DFT results

formula	space group	system	experiment	method	result
LiGe2Cl3	P-3m1	-	-	r²SCAN+D4	theoretical band gap Eg 0.7 eV
Mo₂Ta₂Ti₃Zn	P4/mmm	wavelength: 633, thickness: 10	-	r²SCAN	C* value in CIELAB colour space 5; flat-surface solar absorptance 39 %; visible light transmittance of a film 10 nm thick 21 %; spectral bandwidth of optical hyperbolicity 0.00 eV; polarization contrast in reflectance at 633 nm 8 points
LaN₂PaSe	P4mm	-	-	r²SCAN+rVV10	formation energy per atom -2.1 eV/atom
strontium carbonate	Ama2	-	-	r²SCAN	ε∞ 2.56; min. optical phonon freq. (Γ point) 57 cm⁻¹; max. Gamma-point phonon frequency (incl. LO/TO splitting) 1547 cm⁻¹; average frequency of the IR-active modes 140 cm⁻¹
BaNiO2	Cmcm	-	volume 15.58 Å³/atom (diffraction)	r²SCAN+U+rVV10	volume 15 Å³ per atom
barium metaniobate	R3m	-	-	DD-r²SCANH with spin-orbit coupling	lowest direct band-to-band transition energy minus band gap in DD-r2SCANH 0.05 eV
NbOSb₃Sr₃	Pnma	-	-	r²SCAN+rVV10	density 4.75 g/cm³; energy relative to competing phases 61 meV atom⁻¹; atomization energy per atom 4.40 eV/atom
HfN₄TiZn₂	I4̄	-	-	r²SCAN	theoretical band gap Eg 2.3 eV
Li₂NaPd₃	R3m	-	-	r²SCAN	magnetic moment per atom 0.0 μ_B/atom
alpha-hafnium nitride iodide	-	-	-	r²SCAN+D4	CBM effective mass 0.45 mₑ
CaLa₂O₆Sn	P2₁/c	-	-	DD-r²SCANH with spin-orbit coupling	theoretical band gap Eg 6.9 eV
lanthanum nickel manganite	P2₁/c	-	net moment 0.495 μB/atom (roughly, at 5 K, from the saturation magnetisation, on a polycrystal); La2NiMnO6 (double perovskite): ordered moment 3 μB (ceramic, for Mn, neutron diffraction)	r²SCAN+U	maximum local magnetic moment 2.73 Bohr magnetons; spontaneous magnetization 0.50 T; FM stabilisation energy against the most favourable competing order 30 meV per magnetic atom